[GGA-PBEsol] Nb₂CuCS₂ (P3m1, no. 156), biaxial ε∥ = -1%, (112̄0) plane: near-Fermi-level density of states (DOS, window half-width ≈ 0.2 eV) = 0.272 states/eV per atom, total energy per atom referenced to zero strain = 3.051 meV atom⁻¹, mean in-plane stress σ∥ (positive = tensile) = -3.433 GPa
[GGA-PBEsol] VWCN (Pm, no. 6), same cell size and shape as TaWCN (remark: doubtful): electron-phonon coupling parameter = 0.076, electron mean free path λ (300 K) = 23.23 nm
[HSE] GeSi₆C (P3m1, no. 156), biaxially strained by +1.5% in the (0001) plane, cell otherwise fixed: lowest zone-centre optic mode frequency (negative when imaginary) = 70.30 cm-1
[GGA-PBEsol] Sr₂ScO₃Cl (P4/nmm, no. 129), uniaxial [110] strain of -1.5%: lowest zone-centre optic mode frequency (negative when imaginary) = 48.88 cm-1, mean clamped-ion dielectric constant = 3.921, n∞ (orientational average) = 1.980
[r²SCAN] Cu-Zn compound Cu₃Zn (P4/mmm, no. 123): formation energy from the elements = -0.04 eV atom⁻¹ [observed: Cu3Zn (phase not stated): formation enthalpy = -30.1 kJ/mol (298 K)]
[mBEEF] Sc-Rh-Ga compound ScRhGa (P6̄m2, no. 187): mean atomic volume = 16.7 Å3/atom
[GGA-PBEsol] Mn-Fe-Ni compound Mn₂Fe₂Ni (I4mm, no. 107) (remark: doubtful): formation energy from the elements = 0.01 eV atom⁻¹
[r²SCAN] Mn-Fe compound Mn₃Fe₂ (P4/mmm, no. 123) (remark: doubtful: it relaxed to a cell whose proportions differ from the given one's by over 8%; without LO-TO splitting): maximum zone-center phonon frequency (no LO-TO splitting) = 273 cm-1
[HSE] SiSn (Cm, no. 8), at p = 3 GPa: mean atomic volume = 25.7 Å3/atom
[r²SCAN] Cu3Au-type VIr₃: mean atomic volume = 13.9 Å3/atom [observed: volume = 13.85 Å³/atom (diffraction)]
[SevenNet-l3i5 (machine-learned potential)] titanium gallium nitride Ti₂GaN (R3m, no. 160): formation energy from the elements = -1.22 eV atom⁻¹
[r²SCAN] Li3InAl2Te6 (I-4): mean atomic volume = 31.2 Å3/atom
[PET-OMat-S (machine-learned potential)] Mg2Cu3In (Cmmm): formation energy from the elements = -0.07 eV atom⁻¹
[r²SCAN] yttrium scandium aluminum nitride Y₂Sc₂AlN₅ (Immm, no. 71) (remark: doubtful): effective mass of electrons = 0.31 mₑ
[HISS] CGe2Pb5 (I-42m): near-Fermi-level density of states (DOS, window half-width ≈ 0.4 eV) = 0.145 states/eV per atom
[r²SCAN] silver bismuth oxide AgBiO₃ (C2/m, no. 12): average distance from the Bi site to its 6 nearest neighbors = 2.144 Å
[HSE06+BSE] strontium tin oxide SrSnO₃ (Cmcm, no. 63), uniaxial [100] strain of +0.8%: refractive index at 589 nm including excitonic effects = 2.061
[DSH] SiGeBi2Se6 (P31m): computed E_gap = 1.24 eV
[r2SCAN+D4] Sb₂O₂S (P2₁/m, no. 11): hole effective mass mh* harmonically averaged over directions = 0.811 mₑ
[GGA-PBEsol] Ge₂Sn₄SiC (Amm2, no. 38): mean atomic volume = 24.8 Å3/atom
[DFT-LDA] HfCoNiSi3 (R3m), at 6 GPa: near-Fermi-level density of states (DOS, window half-width ≈ 0.2 eV) = 0.348 states/eV per atom
[GLLB-SC] barium gold phosphide BaAu₂P₄ (Fddd, no. 70), biaxial ε∥ = +1%, (010) plane: computed minimum direct band gap = 1.106 eV
[sX-LDA] Cs2MgH4 (I4/mmm): computed E_gap = 3.49 eV
[HSE] cubic BAs (F-43m), +2% biaxial strain in the (110) plane: mean atomic volume = 14.0 Å3/atom [observed: unstrained BAs (F-43m): volume = 13.63 Å³/atom (diffraction)]
[GGA-PBEsol] indium copper telluride InCuTe₂ (P4̄2₁m, no. 113), same cell size and shape as ScCuTe₂: near-Fermi-level density of states (DOS, window half-width ≈ 0.4 eV) = 0.428 states/eV per atom, highest Gamma-point phonon wavenumber of the calculated cell = 195.3 cm-1
[GGA-PBEsol] Zr2AlSb3 (P-4m2): mean atomic volume = 22.0 Å3/atom
[GGA-PBEsol] K₆Ag₂IBr₃ (C2, no. 5): ε(0) = 6.4
[SOGGA11] Ga₂Al₄N₅As (Cm, no. 8): formation energy from the elements = -0.74 eV atom⁻¹
[r²SCAN] Li₂MgGeS₂Se₂ (C2, no. 5): mean atomic volume = 22.2 Å3/atom
[DFT-LDA] Co3Ni (Pm-3m), at 3 GPa: near-Fermi-level density of states (DOS, window half-width ≈ 0.2 eV) = 1.073 states/eV per atom, average electron speed at the Fermi level = 2.881 10⁵ m/s, spin polarization P close to the Fermi level = -66.33 %, largest single-site spin moment (m_max) = 1.584 Bohr magnetons
[HSE06+D3(BJ)] titanium tin platinum sulfide TiSnPtS₆ (R3, no. 146), at p = 4 GPa: computed minimum direct band gap = 1.163 eV
[r²SCAN] Ag₂ZnSiS₄ (Pmn2₁, no. 31), biaxial ε∥ = +1%, (001) plane: ε(0) = 8.6